Task: estimate the PBEsol result for a two-dimensional structure of tungsten disulphide (WS₂) (+2% biaxial strain in its plane).
Answer: ionization potential 5.51 eV

Q: What does PBEsol give for tetragonal lithium tantalum niobium selenide Li₂TaNbSe₆ (P4/m)?
A: The formation energy is -0.68 eV per atom.

Task: estimate the PBEsol result for tetragonal vanadium niobium oxide VNbO₄ (I4̄m2) (spins ferromagnetic).
Answer: lattice constant a 3.857 Å, lattice constant c 9.634 Å, density 4.817 g/cm³ and mean distance to the nearest neighbour 1.969 Å

Q: What does vdW-DF-cx give for trigonal Al₃NPAs (P3m1) (+1.5% uniaxial strain along [0001])?
A: The energy relative to the unstrained cell is 1.993 meV/atom and the uniaxial stress, positive in tension is 2.521 GPa.

Task: estimate the r²SCAN result for WRuN (P4/nmm) (+1.2% uniaxial strain along [100]).
Answer: density of states within about 0.2 eV of the Fermi level 0.678 states/eV per atom, energy relative to the unstrained cell 2.568 meV/atom and uniaxial stress, positive in tension 5.810 GPa

Q: What does PBE+D3(BJ) give for trigonal ordered WS₀.₇₅Se₁.₂₅ (P3m1)?
A: The lattice constant a is 3.229 Å, the lattice constant c is 25.04 Å, the density is 9.008 g/cm³, the mean distance to the nearest neighbour is 2.472 Å, the shortest distance from W to its first shell of neighbours is 2.415 Å and the longest distance from W to its first shell of neighbours is 2.533 Å.

Q: What does EAM (force field) give for cubic Ni-Ag-Cu-Al compound NiAgCuAl (F4̄3m) (remark: without LO-TO splitting)?
A: The highest zone-center phonon frequency is 243 cm⁻¹.

Task: estimate the PBEsol result for monoclinic SnSi₅Ge₆ (Cm) (+0.5% uniaxial strain along [010]) (remark: doubtful: the gap is so narrow that the bands may be inverted).
Answer: hole mass (harmonic mean over directions) 0.118 m_e

Q: What does PBEsol give for rutile tungsten dioxide (P4₂/mnm) (-2.4% biaxial strain in the (001) plane)?
A: The lattice constant a is 4.847 Å, the lattice constant c is 2.727 Å, the density is 11.19 g/cm³, the mean distance to the nearest neighbour is 1.935 Å, the shortest distance from O to its first shell of neighbours is 1.935 Å and the longest distance from O to its first shell of neighbours is 2.022 Å.
As measured, unstrained WO2 (MoO2 type, monoclinic, P21/c) has a density of 10.82 g/cm³ (X-ray).

Q: What does r²SCAN give for monoclinic iron cobalt chromium oxide FeCo₃Cr₂O₈ (Cm)?
A: The net magnetic moment is 0.07 μB per atom.

Task: estimate the r²SCAN result for orthorhombic copper bismuth hydride CuBiH₄ (Cmmm) (at 4 GPa).
Answer: density of states at the Fermi level 0.191 states/eV per atom

Q: What does PBEsol give for rhombohedral barium zirconium hafnium oxide Ba₂Zr₂Hf₃O₁₂ (R3̄)?
A: The density is 7.492 g/cm³, the mean distance to the nearest neighbour is 2.110 Å, the lattice constant a is 5.561 Å, the lattice constant c is 29.41 Å and the mean distance from the Hf site to its first shell of neighbours is 2.058 Å.

Q: What does SevenNet-l3i5 (machine-learned potential) give for hexagonal Zr-Fe-Ga compound Zr₂Fe₃Ga (P6₃/mmc) (+1.6% biaxial strain in the (10-10) plane)?
A: The volume is 15.2 Å³ per atom.

Task: estimate the LDA result for α-GaPO4 (P3121).
Answer: density 3.703 g/cm³, mean distance to the nearest neighbour 1.580 Å, lattice constant a 4.831 Å, lattice constant c 10.96 Å and mean distance from the Ga site to its 4 nearest neighbours 1.812 Å
When it is measured, the density is 3.57 g/cm³ (α-quartz homeotype, single crystal, 298 K) and a = 4.903, c = 11.051 Å (291 K, powder X-ray diffraction).

Q: What does PET-OMat-S (machine-learned potential) give for Cr3MnTe4 (P2/m)?
A: The volume is 23.2 Å³ per atom.

Task: estimate the PBE+D3(BJ) result for trigonal ordered InSe₀.₇₅S₀.₂₅ (P3m1) (+1% uniaxial strain along [1-100], other dimensions held).
Answer: mean electron effective mass 0.07 electron masses

Q: What does PET-OMat-S (machine-learned potential) give for monoclinic ordered Cd₀.₂₅Zn₀.₇₅S (Pm) (-2.4% biaxial strain in the (100) plane)?
A: The volume is 20.9 Å³ per atom.

Task: estimate the mBJ result for trigonal ZnIn₆SiN₈ (P3m1).
Answer: hole mass (harmonic mean over directions) 0.405 m_e

Q: What does r²SCAN give for orthorhombic ordered Si₀.₅Ge₀.₅ (Pmma) (remark: without LO-TO splitting)?
A: The highest zone-center phonon frequency is 487 cm⁻¹.
In experiments on Si0.5Ge0.5 (diamond-type random alloy, Fd-3m), the highest zone-centre phonon is 490 cm⁻¹ (film, 300 K, Raman scattering).

Q: What does r²SCAN give for AlB2-type HfB2 (P6/mmm) (+0.8% uniaxial strain along [0001])?
A: The density of states within about 0.2 eV of the Fermi level is 0.096 states/eV per atom, the energy relative to the unstrained cell is 0.811 meV/atom and the uniaxial stress, positive in tension is 3.427 GPa.

Task: estimate the r²SCAN result for Ag2AsO3F (C2/c) (remark: doubtful: it includes the strain energy of another functional's geometry).
Answer: formation energy -1.03 eV per atom

Task: estimate the PET-OMAD-S+D3(BJ) (machine-learned potential) result for trigonal MoSeTe (P3̄m1) (-1.2% biaxial strain in the (0001) plane).
Answer: energy relative to the unstrained cell 3.516 meV/atom and mean in-plane stress, positive in tension -2.294 GPa

Q: What does MACE-MPA-0 (machine-learned potential) give for rhombohedral Si₃C (R3m) (-3% uniaxial strain along [1-100])?
A: The volume is 14.4 Å³ per atom.

Task: estimate the HSE06@PBE result for a sheet of AlSe.
Answer: ionization potential 5.52 eV

Q: What does PET-OMAD-S (machine-learned potential) give for rhombohedral InGa₃AsSb₃ (R3m)?
A: The lowest optical phonon at the zone centre (negative if imaginary) is 46.48 cm⁻¹.

Task: estimate the PET-OMat-S (machine-learned potential) result for trigonal ordered Si₀.₃₇₅Ge₀.₆₂₅ (P3m1).
Answer: volume 22.4 Å³ per atom

Q: What does MACE-MPA-0 (machine-learned potential) give for rhombohedral Ag-Mg compound AgMg (R3̄m)?
A: The lowest optical phonon at the zone centre (negative if imaginary) is 121.9 cm⁻¹.

Q: What does PBEsol give for rhombohedral zirconium niobium tin antimonide Zr₃Nb₃SnSb (R3)?
A: The lattice constant a is 7.594 Å, the lattice constant c is 9.475 Å, the density is 8.345 g/cm³, the mean distance to the nearest neighbour is 2.771 Å, the shortest distance from Sn to its first shell of neighbours is 2.997 Å and the longest distance from Sn to its first shell of neighbours is 3.052 Å.

Q: What does PET-OMat-S (machine-learned potential) give for orthorhombic GeSSe (Imma) (remark: without LO-TO splitting)?
A: The highest zone-center phonon frequency is 320 cm⁻¹.

Task: estimate the r²SCAN result for triclinic Al-Cu compound AlCu (P1̄) (-1% uniaxial strain along [001]).
Answer: volume 13.6 Å³ per atom
In the lab, unstrained AlCu (C2/m) shows a volume of 14.03 Å³/atom (diffraction).

Task: estimate the revPBE+D3(BJ) result for hexagonal silver(I) oxide (P3̄m1).
Answer: volume 13.8 Å³ per atom
Measurements on Ag2O (Pn-3m) find a volume of 17.50 Å³/atom (diffraction).

Task: estimate the SevenNet-0 (machine-learned potential) result for rhombohedral scandium yttrium oxide ScYO₃ (R3̄).
Answer: shear modulus (Hill average) 62.49 GPa, Young's modulus (Hill average) 165.0 GPa, elastic constant C11 258.5 GPa, elastic constant C12 135.7 GPa, elastic constant C13 102.7 GPa and elastic constant C33 200.2 GPa